Formula  Space group  System  Functional  Remark  Mean atomic volume [Å^3/atom]  observed
orthorhombic As2 Mg1 Si1  Pna2_1  -  MACE-MPA-0 (machine-learned potential)  -  24.3  -
monoclinic Bi1 K2 S4 Y1  P2/m  +1.5% axial strain in the [100] direction  r²SCAN+D3(BJ)  -  26.2  -
orthorhombic C1 Mo1 N1 Ta1  Pmm2  -  r²SCAN-L  -  10.7  -
tetragonal Hf1 N3 Nb1 Ti1  I4mm  at a pressure of 1.5 GPa  DFT (r2SCAN)  -  10.7  -
hexagonal Ga2 N1  P6_3mc  -  PET-OMAD-S (machine-learned potential)  -  12.5  -
cubic Cu4 In1 Sc1  F-43m  +2.4% axial strain in the [001] direction  DFT (r2SCAN)  -  14.5  -
CsRbH2Cl4  I422  -  r²SCAN0+SOC  -  28.3  -
Cs2PtF4Cl2  I4/mmm  +1% uniaxial strain along [001]  PET-MAD-S 1.6+D3(BJ) (machine-learned potential)  -  22.3  -
monoclinic Cd3 S1 Te2  Cm  -  PET-MAD-S 1.6 (machine-learned potential)  -  31.7  -
Heusler NbCo2Sn  -  -  hybrid DFT (HSE06)  -  14.7  volume = 14.56 Å³/atom (diffraction)
Fe2P-type Ni2P  -  -  DFT (r2SCAN)  -  10.9  volume = 11.17 Å³/atom (diffraction)
tetragonal Cd1 Cu2 Mg2  I4/mmm  -  MS1  -  18.2  -
tetragonal Au1 In2 Zr1  P4/mmm  -  DFT (PBEsol)  -  20.0  -
1T-SnSe2  -  -  rVV10  -  27.0  volume = 25.74 Å³/atom (diffraction)
monoclinic Au1 V1  P2_1/m  -  PET-OMAD-S (machine-learned potential)  -  15.1  -
trigonal N1 Sc2  P-3m1  -  hybrid DFT (HSE06)  -  16.1  -
orthorhombic C1 Si2 Sn5  Cmm2  -  MACE-MPA-0 (machine-learned potential)  doubtful: it relaxed to a cell whose proportions differ from the given one's by over 8%  25.6  -
orthorhombic Ag1 Ba1 Ga1 Zn2  Imm2  at a pressure of 3 GPa  DFT-LDA  -  20.0  -
trigonal I6 Rh1 Tl1 Zn1  P312  -  DFT (PBEsol)  -  35.7  -
monoclinic Cr1 Nb1 O6 Sr2  C2/m  +3% axial strain in the [010] direction  CAM-B3LYP  not the ground state  12.4  -
tetragonal K2 Se4 Tl1 V1  I-42m  +1% axial strain in the [001] direction  DFT (r2SCAN)  -  30.8  -
rhombohedral ordered CuS0.5Te0.5  R3m  -  hybrid DFT (HSE06)  -  20.8  -
tetragonal Cr1 Cu2 S4  P-42m  -1% equibiaxial strain in (001)  DFT-LDA  -  18.2  -
rhombohedral Pd1 Sr1 Zn2  R3m  -  DFT (r2SCAN)  -  22.5  -
hexagonal Cl1 H1  P6_3mc  -  DFT (r2SCAN)  -  21.0  Cl1 H1 (Cmc21): volume = 19.77 Å³/atom (diffraction)
orthorhombic C3 Nb1 Ta2  Amm2  -  DFT (r2SCAN)  -  11.5  -
MgZn3S3Te  P3m1  -  r²SCAN-L  -  22.5  -
Mn2AlB2 MAB phase  -  +3% equibiaxial strain in (001)  hybrid DFT (HSE06)  doubtful: it relaxed to a cell whose proportions differ from the given one's by over 8%  10.5  unstrained Mn2AlB2 (Cmmm): volume = 9.35 Å³/atom (diffraction)
rhombohedral S1 Se3 Te1 Zn5  R3m  -  DFT (PBEsol)  -  18.6  -
rhombohedral Li1 Na1 O6 Te1 Ti1  R3  -  DFT (r2SCAN)  -  11.7  -
YSeF  P4/nmm  -  DFT (PBEsol)  -  17.2  YSeF (Pnma): volume = 21.28 Å³/atom (diffraction)
monoclinic Pb3 S2 Se1  C2/c  -  r²SCAN+rVV10  -  27.1  -